ThAu2 [No. 191] (pressure: 4.5 GPa) was studied in SevenNet-0 (machine-learned potential), where its atomic volume equals 22.0 Å³ per atom. Experiment gives ThAu2 (P6/mmm) at ambient pressure a volume of 22.25 Å³/atom (diffraction).
Within PBEsol+D3(BJ), ordered In0.75Ga0.25P [No. 160] (-1.6% isotropic strain within the (0001) plane) is found to have an atomic volume of 23.3 Å³ per atom.
Within PBE, Sr2InTaO6 [C2/m] is found to have an atomic volume of 13.9 Å³ per atom. In the lab, Sr2InTaO6 (C2/m) shows a volume of 13.61 Å³/atom (diffraction).
SnGeSe4 [P-3m1] (+1.2% uniaxial strain along [0001]) was studied in rev-vdW-DF2, where its atomic volume equals 24.6 Å³ per atom.
Within PBE+D3(BJ), WSSe [No. 8] (-1.6% isotropic strain within the (100) plane) is found to have an atomic volume of 18.2 Å³ per atom.
TaSiCSn [Cm] (at 0.5 GPa) was studied in r2SCAN, where its atomic volume equals 16.8 Å³ per atom.
Cd2AsCl [No. 156] was studied in PBE+D3(BJ), where its atomic volume equals 29.2 Å³ per atom.
Within rigid-ion Morse (force field), ordered Mg0.25Zn0.75O [No. 156] (+0.5% isotropic strain within the (0001) plane) is found to have an atomic volume of 11.8 Å³ per atom.
Within Stillinger-Weber (force field), Cd2Zn3S4Se [No. 160] is found to have an atomic volume of 22.4 Å³ per atom.
Within PBE, HoNiGa [Pnma] is found to have an atomic volume of 17.8 Å³ per atom. Experiment gives it a volume of 17.76 Å³/atom (diffraction).
Within PBEsol, Fe7CoMnNi5 [P4mm] (remark: doubtful) is found to have an atomic volume of 10.7 Å³ per atom.
Within PBE+U, Ba3Sr2Cr5O14 [No. 164] is found to have an atomic volume of 14.4 Å³ per atom.
Sc2TaVO8 [No. 82] (-1.5% isotropic strain within the (001) plane) was studied in r²SCAN+rVV10, where its atomic volume equals 10.4 Å³ per atom.
Within LDA, MgZnO2 [P3m1] is found to have an atomic volume of 11.6 Å³ per atom.
ordered Sn0.75Ge0.25O2 [No. 71] (+1% isotropic strain within the (100) plane) was studied in r2SCAN, where its atomic volume equals 11.6 Å³ per atom.
TaNi2 [I4/mmm] (at 9 GPa) was studied in PBEsol, where its atomic volume equals 12.3 Å³ per atom. Measurements on TaNi2 (I4/mmm) at ambient pressure find a volume of 13.11 Å³/atom (diffraction).
Within PBEsol, Ti3Nb2Cu5 [No. 156] is found to have an atomic volume of 14.3 Å³ per atom.
Within PBE, gallium monophosphide (GaP) is found to have an atomic volume of 21.0 Å³ per atom. As measured, GaP (F-43m) has a volume of 20.24 Å³/atom (diffraction).
Within r2SCAN, SrCuSb [No. 194] (-1% uniaxial deformation along [0001]) is found to have an atomic volume of 26.0 Å³ per atom.
Within rigid-ion Morse (force field), BaSr2Ge3O9 [P4/mmm] is found to have an atomic volume of 11.5 Å³ per atom.
Within PBEsol, Cs4RhAuC4 [P-3m1] is found to have an atomic volume of 28.5 Å³ per atom.
Within PET-OMAD-S (machine-learned potential), VMo3C2 [Pc] is found to have an atomic volume of 11.8 Å³ per atom.
Within PBEsol, LiIn [No. 221] is found to have an atomic volume of 18.6 Å³ per atom. Experiment gives LiIn (Fd-3m) a volume of 19.53 Å³/atom (diffraction).
Within PET-OMat-S (machine-learned potential), FePtPdNi [No. 47] is found to have an atomic volume of 13.6 Å³ per atom.
AuCuSn2 [No. 164] was studied in PET-OMAD-S (machine-learned potential), where its atomic volume equals 20.3 Å³ per atom.
Within PET-OMAD-S (machine-learned potential), MoVN2 [No. 123] is found to have an atomic volume of 9.2 Å³ per atom.
Within MACE-MPA-0 (machine-learned potential), ZrMoO5 [Pm] (+2% biaxial strain in the (010) plane) is found to have an atomic volume of 15.1 Å³ per atom.
In4Se3S [Cm] (+3% biaxial strain in the (100) plane) was studied in PBE+D3(BJ), where its atomic volume equals 29.5 Å³ per atom.
Within rev-vdW-DF2, WTiSe2Te2 [No. 187] is found to have an atomic volume of 23.4 Å³ per atom.
Ge2SbGaTe5 [No. 156] (-4.5% isotropic strain within the (0001) plane) was studied in rev-vdW-DF2, where its atomic volume equals 27.1 Å³ per atom.
rock-salt columbium carbide [No. 225] was studied in optB88-vdW, where its atomic volume equals 11.3 Å³ per atom. In the lab, it shows a volume of 11.16 Å³/atom (diffraction).
ordered Ge2.5Si0.5N4 [No. 216] was studied in PBE, where its atomic volume equals 9.9 Å³ per atom.